Calculated properties

r2SCAN meta-GGA gives Y4Ag3Zn [P4/mmm] a density of states within about 0.2 eV of the Fermi energy of 0.625 states/eV per atom.

PBEsol0 gives Li2GeS3 [Imm2] a computed band-gap energy of 2.97 eV.

HSE06 hybrid DFT predicts that Ba2CaRuFe2O9 [P-3m1] (remark: doubtful: it includes the strain energy of another functional's geometry) has an E_form of -1.98 eV/atom.

HSE12s predicts that a Pd-for-Ru substitution in CaRu2Ga3 [Cmcm] (substitution level 1/8) has a density of states within about 0.4 eV of the Fermi energy of 0.392 states/eV per atom.

r2SCAN meta-GGA gives CaAuAl [P4/nmm] a density of states within about 0.2 eV of the Fermi energy of 0.474 states/eV per atom.

r2SCAN meta-GGA predicts that Li4Y3LuPt4Ge4 [P-43m] (remark: doubtful: the cell isn't fully relaxed) has an electron effective mass m* of 0.50 m₀.

r2SCAN meta-GGA gives the (1 1 0) Rh3Cu7 surface [C2/m] (10.5-Å-thick slab) a computed band-gap energy of 0.00 eV.

HSE06 hybrid DFT predicts that a nanosheet of TaMoTe4 has a density of states within about 0.4 eV of the Fermi energy of 0.283 states/eV per atom.

r2SCAN meta-GGA predicts that a neutral vacant Zn site (5-fold site) in La2AgZn3Ga4 [P-4m2] (30-atom supercell, elemental reference states) (remark: doubtful) has an E_form of 1.36 eV.

SevenNet-l3i5 (machine-learned potential) predicts that zinc-blende MnSe [F-43m] has a V/N of 26.2 Å^3/atom. In the lab, MnSe (F-43m) shows a volume of 24.64 Å³/atom (diffraction).

HSE06 hybrid DFT predicts that a Ru-for-Si substitution in ε-FeSi-type nickel monosilicide (substitution level 1/16) has a density of states within about 0.4 eV of the Fermi energy of 0.258 states/eV per atom.

vdW-DF2 gives neutral Se on the S site (site 1 of 4) in ordered W0.25Mo0.75SSe0.5Te0.5 [P3m1] (36-atom supercell, elemental reference states) (remark: doubtful: it includes the strain energy of another functional's geometry) an E_form of 0.78 eV.

PET-MAD-S 1.6 (machine-learned potential) gives neutral N in an interstitial position in Ag7Cu [Fm-3m] (32-atom supercell, elemental reference states) an E_form of 2.43 eV.

DFT-LDA predicts that an As-for-P substitution in a sheet of germanium phosphide (substitution level 1/18) (remark: doubtful: it includes the strain energy of another functional's geometry) has an energy of substitution of 0.05 eV.

HSE06 hybrid DFT predicts that the (1 1 0) MgTaPt2 surface [P4/mmm] (8.1-Å-thick slab) has a computed band-gap energy of 0.00 eV.

rVV10 predicts that a Cl-for-S substitution (site 2 of 3) in ordered VPtS1.5Se2.5 [Cm] (substitution level 1/6) (remark: doubtful: it relaxed to a cell whose proportions differ from the given one's by over 8%) has a density of states within about 0.4 eV of the Fermi energy of 0.482 states/eV per atom, an electron spin polarization in an energy window around EF of 50.02 %, a net magnetic moment of the simulation cell (spin only) of 4.555 μ_B and a highest spin moment of any atom of 1.694 μ_B.